{"formula": "Lu2RuNi3 intermetallic", "sg": "R-3m, rhombohedral", "xc": "PBEsol+SOC", "DOS near EF (about ±0.2 eV) [states/eV per atom]": 0.957}
{"formula": "V2AgPd5 intermetallic", "sg": "I4/mmm, tetragonal", "xc": "SevenNet-l3i5 (machine-learned potential)", "remark": "not the ground state", "formation energy [eV/atom]": -0.11}
{"formula": "Ca3Zn intermetallic", "sg": "Pm-3m, cubic", "xc": "PET-OMat-S (machine-learned potential)", "lowest q = 0 optical phonon frequency ν_opt (minus sign if imaginary) [1/cm]": 58.66}
{"formula": "yttrium copper silicide YCu4Si2", "sg": "I4/mmm, tetragonal", "xc": "r2SCAN", "formation energy [eV/atom]": -0.18}
{"formula": "beta-MoO3", "sg": "P21/c", "xc": "r2SCAN", "volume [A^3/atom]": 13.2, "experiment": "MoO3 (Pnma): volume 12.69 Å³/atom (diffraction)"}
{"formula": "TaAl3 intermetallic", "sg": "P4/mmm, tetragonal", "xc": "OFR2", "volume [A^3/atom]": 16.3, "experiment": "TaAl3 (I4/mmm): volume 15.75 Å³/atom (293 K, diffraction)"}
{"formula": "BiSeO", "sg": "I4/mmm, tetragonal", "xc": "LDA", "formation energy [eV/atom]": -0.98}
{"formula": "Mg2GeO4", "sg": "Fd-3m, cubic", "case": "(001) plane strained biaxially by +2%", "xc": "HSE06", "computed E_gap [eV]": 5.03, "experiment": "Mg2GeO4 (spinel, Fd-3m): optical gap 5.1 eV (film, spectroscopic ellipsometry)"}
{"formula": "Sc3AlN", "sg": "Pm-3m", "xc": "r2SCAN", "volume [A^3/atom]": 17.2}
{"formula": "Al2S2Se", "sg": "Immm, orthorhombic", "xc": "optB88-vdW", "computed E_gap [eV]": 0.89}
{"formula": "C11b Cr2Al", "case": "[100] axis strained uniaxially by -1%", "xc": "r2SCAN", "lowest q = 0 optical phonon frequency ν_opt (minus sign if imaginary) [1/cm]": 235.9}
{"formula": "strontium calcium sulfide Sr3CaS4", "sg": "Cmmm, orthorhombic", "xc": "PBEsol", "static εr": 11.9}
{"formula": "cesium rubidium telluride Cs3RbTe2", "sg": "P-4m2, tetragonal", "case": "(001) plane strained biaxially by -0.75%", "xc": "HSE06", "volume [A^3/atom]": 57.6}
{"formula": "CsMgSbBr6", "sg": "P312, trigonal", "xc": "PBEsol", "lowest q = 0 optical phonon frequency ν_opt (minus sign if imaginary) [1/cm]": 25.46, "average high-frequency dielectric constant": 3.460, "isotropically averaged refractive index n(λ → ∞)": 1.860, "birefringence Δn (ne − no)": -0.214}
{"formula": "Sc2Co", "sg": "I4/mcm", "case": "on the lattice of Nb2Co", "xc": "HSE06", "lowest q = 0 optical phonon frequency ν_opt (minus sign if imaginary) [1/cm]": 98.96}
{"formula": "FrCs4HBr4", "sg": "I4/m, tetragonal", "xc": "PET-MAD-S 1.6 (machine-learned potential)", "lowest q = 0 optical phonon frequency ν_opt (minus sign if imaginary) [1/cm]": -33.58}
{"formula": "barium calcium sulfide BaCa3S4", "sg": "P4/mmm, tetragonal", "xc": "LDA", "electron effective mass m* [m0]": 0.40}
{"formula": "NbPt2 intermetallic", "sg": "I4/mmm, tetragonal", "xc": "PET-OMat-S (machine-learned potential)", "bulk modulus B [GPa]": 226}
{"formula": "L12 TaIr3", "case": "6 GPa", "xc": "LDA", "remark": "without LO-TO splitting", "top zone-centre optical mode [1/cm]": 188}
{"formula": "SrPbWMoO8", "sg": "I-4, tetragonal", "xc": "HSE06+BSE", "EB of the lowest-lying direct exciton [eV]": 1.120, "EX (lowest bright state) [eV]": 3.735, "n_BSE(589 nm)": 2.232}
{"formula": "magnesium lutetium oxide MgLu3O", "sg": "Pm-3m, cubic", "xc": "LDA", "DOS near EF (about ±0.2 eV) [states/eV per atom]": 0.560}
{"formula": "CdN6", "sg": "C2", "xc": "DD-r2SCANH", "computed min. direct gap [eV]": 4.955}
{"formula": "Ca2AgPt3 intermetallic", "sg": "R-3m, rhombohedral", "xc": "PET-OMat-S (machine-learned potential)", "elastic constant C44 [GPa]": 34.43, "Poisson's ratio (Voigt–Reuss–Hill average)": 0.319, "isotropic aggregate VP [km/s]": 3.912, "speed of sound (shear waves, polycrystal) [km/s]": 2.017, "elastic-constant Debye temperature TD [K]": 248.8}
{"formula": "CaCrBr5Cl", "sg": "P1, triclinic", "xc": "r2SCAN", "magnetization M [μ_B/atom]": 0.25}